Computed values

r²SCAN gives Sn2Si7C [R3m] ((0001)-plane biaxial strain: -1.5%) a density of states within about 0.2 eV of the Fermi level of 0.104 states/eV per atom, an energy relative to the unstrained cell of 5.714 meV/atom and a mean in-plane stress, positive in tension of -2.897 GPa.
GGA-PBEsol predicts that hexagonal Ni3Sn has a volume of 12.4 Å³ per atom. When it is measured, the volume is 12.89 Å³/atom (diffraction).
r²SCAN predicts that InGaS2 [C2/c] has a volume of 24.8 Å³ per atom.
r²SCAN predicts that Ta6C5 [C2/m] (remark: without LO-TO splitting) has a highest zone-center phonon frequency of 719 cm⁻¹.
GGA-PBEsol gives Ga2Ge2O7 [Fd-3m] (remark: doubtful) a mean electronic relative permittivity of 4.990 and a long-wavelength refractive index (mean over directions) of 2.234.
r²SCAN gives Mg2TiGeO6 [C2/m] (in the Mg2SiGeO6 lattice) (remark: without LO-TO splitting) a highest zone-center phonon frequency of 833 cm⁻¹.
PET-OMat-S (machine-learned potential) predicts that half-Heusler LuNiSb [F-43m] has a volume of 20.4 Å³ per atom. Measurements on it find a volume of 20.04 Å³/atom (diffraction).
r²SCAN predicts that K2AlInO4 [P2/m] has a mean distance from the Al site to its 6 nearest neighbours of 2.014 Å.